Computed values

ordered ZnS₀.₇₅Se₀.₂₅ (P3m1, no. 156), (0001) plane strained biaxially by +1.5% / Stillinger-Weber (force field) / E_strain 3.589 meV atom⁻¹ / average in-plane stress (σxx + σyy)/2 (tensile > 0) 1.885 GPa
hcp zinc metal (P6₃/mmc, no. 194), at 5 GPa / SCAN (remark: doubtful) / ⟨vF⟩ 15.49 10⁵ m/s
h-boron nitride (P6₃/mmc, no. 194), at 3 GPa / rev-vdW-DF2 / electron effective mass m* 0.44 m_e
Li₂HfTeO₆ (R3, no. 146) / MACE-MPA-0+D3(BJ) (machine-learned potential) (remark: without LO-TO splitting) / highest Γ-point phonon frequency 780 cm⁻¹
Co₂PdMn (P2₁/m, no. 11) / PBEsol / mean distance between the manganese site and the 12 closest atoms 2.483 angstrom
Mg₄Sn₂SiGeO₁₂ (R3, no. 146) / MACE-MPA-0 (machine-learned potential) / K0 182 GPa
Si₂CGe (R3m, no. 160), (0001) plane strained biaxially by -1.6% / PET-OMat-S (machine-learned potential) / V/N 15 Å3/atom
Tl₂CdGeTe₄ (I4̄2m, no. 121), uniaxially strained by +2% along [001], zero transverse strain / PBEsol / average distance from each atom to its closest neighbor 2.865 angstrom / shortest Ge–neighbor distance in the first coordination shell 2.630 angstrom / longest center-to-vertex distance in the Ge coordination polyhedron 2.630 angstrom
zinc blende germanium carbide (F4̄3m, no. 216) / PBE / V/N 12 Å3/atom
Sr₂HfSnO₆ (Fm3̄m, no. 225) / PBE (remark: without LO-TO splitting) / highest Γ-point phonon frequency 807 cm⁻¹
TaW₃C₂N₂ (Pmm2, no. 25), (001) plane strained biaxially by +2% / PBEsol / lattice parameter a 2.965 angstrom / b lattice parameter 5.776 angstrom / lattice parameter c 4.972 angstrom / ρ 15.30 g/cm³ / average distance from each atom to its closest neighbor 2.194 angstrom / shortest N–neighbor distance in the first coordination shell 2.183 angstrom
ordered Hg₀.₅Zn₀.₅Se (P3m1, no. 156), +4.5% [112̄0]/[11̄00] shear strain / MACE-MPA-0+D3(BJ) (machine-learned potential) / min. optical phonon freq. at Γ (imag. as negative) 26.03 cm⁻¹
TiWSi4 (Amm2), -1.2% biaxial strain in the (001) plane / r2SCAN / longest center-to-vertex distance in the W coordination polyhedron 2.706 angstrom / strain perpendicular to the (001) plane 1.395 %
La₂ZnTi₃O₁₀ (I4̄m2, no. 119), at 4 GPa / PBE / lattice parameter a 3.826 angstrom / lattice parameter c 26.80 angstrom / ρ 5.475 g/cm³ / average distance from each atom to its closest neighbor 1.976 angstrom / shortest La–neighbor distance in the first coordination shell 2.495 angstrom / longest center-to-vertex distance in the La coordination polyhedron 2.899 angstrom
ZrSiC₂ (R3m, no. 160), using the TiSiC₂ cell parameters / PBEsol (remark: doubtful) / ε(0) 21
AgBiO₂ (P6₃/mmc, no. 194) / PBEsol / V/N 18 Å3/atom
GaAlO₃ (Cm, no. 8), (001) plane strained biaxially by -4.5% / PBE (remark: doubtful) / hole effective mass mh* harmonically averaged over directions 2.521 m_e
AlB₅N₆ (P6̄2m, no. 189), -1.5% [11̄00] uniaxial strain / r2SCAN+D4 / theoretical direct band gap 4.452 eV
zirconium disulphide (ZrS₂) (Fm3̄m, no. 225) / PBEsol / formation energy from the elements -1.4 eV atom⁻¹ [experimental value: ZrS2 (P-3m1): formation enthalpy -573 kJ/mol (powder, assessed value from the OECD NEA thermochemical review)]
Mn₅HgTe₆ (P3m1, no. 156) / MACE-MPA-0 (machine-learned potential) / V/N 34 Å3/atom
4H-gallium monoselenide / MACE-MPA-0+D3(BJ) (machine-learned potential) / elastic stiffness constant C44 13.59 GPa
ordered In₀.₅Ga₀.₅N (Cm, no. 8), +1% [010] uniaxial strain / PBE / lattice parameter a 12.56 angstrom / b lattice parameter 3.420 angstrom / lattice parameter c 8.028 angstrom / ρ 6.360 g/cm³ / average distance from each atom to its closest neighbor 2.021 angstrom / shortest Ga–neighbor distance in the first coordination shell 1.960 angstrom
Sb₂SSeTe (R3m, no. 160) / HSE06 / theoretical direct band gap 0.829 eV
SrAl₂ZrO₆ (I4̄2m, no. 121) / rigid-ion Morse (force field) / V/N 10 Å3/atom